Calculated properties

| Crystal | Space group | System | Method | Remark | Result | experimental value |
|---|---|---|---|---|---|---|
| SnGeSTe | Pmc21 | - | DFT (r2SCAN) | - | conduction-band effective mass 0.39 m_0 | - |
| Sc₂TaNbO₈ | Cmmm | (2+2) SL | DFT-PBE | - | crystallographic density Dx 5.612 g/cm³; avg. NN distance rNN 2.008 Å; unit-cell edge length a 6.704 Å; cell parameter along the b axis 6.925 Å; c-axis length 12.54 Å; mean interatomic distance between niobium and its 6 nearest neighbouring atoms 2.010 Å | - |
| ScAlO₃ | Cm | - | MACE-MPA-0 (machine-learned potential) | - | V/N 11 Å³ per atom | ScAlO3 (Pnma): volume = 9.30 Å³/atom (293 K, diffraction) |
| WS₂ | - | two-dimensional (2D) nanosheet, bilayer, one layer rotated by 180°, S directly above S | HSE06@PBE | - | theoretical bandgap 2.2 eV | - |
| TiVMo | Imma | - | DFT-PBEsol | - | V/N 15 Å³ per atom | - |
| Ga3AlSb2As2 | Amm2 | 1 + 1 superlattice | DFT (r2SCAN) | - | conduction-band effective mass 0.07 m_0 | - |
| Li₂Cu₂TiS₄ | I-42m | (1+1) SL | DFT-PBE | - | E_form -0.9 eV per atom | - |
| trigonal Mg₃As₂ | - | - | PET-MAD-S 1.6 (machine-learned potential) | - | V/N 21 Å³ per atom | Mg3As2 (Pn-3m): volume = 22.70 Å³/atom (diffraction) |
| TaNbCN | P-6m2 | 2 + 2 superlattice | DFT (LDA) | - | density of electronic states g(E) within roughly 0.4 eV on either side of the Fermi level 0.476 states/eV per atom | - |
| Zr₄CN₃ | C2/m | - | MS2 | doubtful: it includes the strain energy of another functional's geometry | E_form -1.7 eV per atom | - |
| TaS₂ | - | two-dimensional (2D) nanosheet, bilayer, one layer rotated by 180°, S directly above S | DFT (LDA) | - | density of electronic states g(E) within roughly 0.2 eV on either side of the Fermi level 0.755 states/eV per atom | - |
| Hf₃ZrSiCN₂ | Pm | (1+1) SL | DFT-PBEsol | - | density of electronic states g(E) within roughly 0.4 eV on either side of the Fermi level 0.305 states/eV per atom | - |